Simulation summary

compound & symmetry & functional & remark & result & measured \\
\hline
gamma-CsPbI$_3$ & - & rVV10 & it relaxed far from the starting structure & formation enthalpy -1.03 eV/atom & formation enthalpy = -538.9 kJ/mol (solution calorimetry in DMSO) \\
long-period superstructure ε-Cu$_3$Sn & - & PET-OMATPES (a learned potential that was trained on r2SCAN), at its own relaxed structure and not DFT's & - & formation enthalpy 0.03 eV/atom & Cu3Sn (ε): formation enthalpy = -30 kJ/mol \\
Cr2(SO4)3 & R-3 & r2SCAN+D4 & - & Cr spin moment 2.41 Bohr magnetons & - \\
chalcopyrite CdGeP$_2$ & I$\bar{4}$2d, #122 & DFT-PBE & - & formation enthalpy -0.12 eV/atom & formation enthalpy = -97.2 kJ/mol \\